DFT results

r²SCAN gives Sc12TiIn3 (P4/mmm) a lattice constant a of 4.495 Å and a lattice constant c of 18.25 Å.

HSE06 gives NaHCN2 (Pbcm) a lattice constant a of 3.542 Å, a lattice constant b of 10.38 Å and a lattice constant c of 6.544 Å. Experimentally, it has a = 3.531, b = 10.358, c = 6.486 Å (diffraction, on the paper's own axes).

r²SCAN predicts that Nb replacing Mo (site 1 of 3) in Ti5Mo3N4 (Pmm2) (1 in 6) has a lattice constant a of 4.138 Å, a lattice constant b of 4.268 Å, a lattice constant c of 8.449 Å, a mean distance from the doped site to its 3 nearest neighbours of 2.126 Å and a change in volume per atom of 1.475 %.

PBEsol predicts that P replacing N (4-fold site) in U2N3 (P-3m1) (1 in 18) has a lattice constant a of 3.712 Å, a lattice constant c of 5.662 Å, a mean distance from the doped site to its 4 nearest neighbours of 2.484 Å and a change in volume per atom of 2.800 %.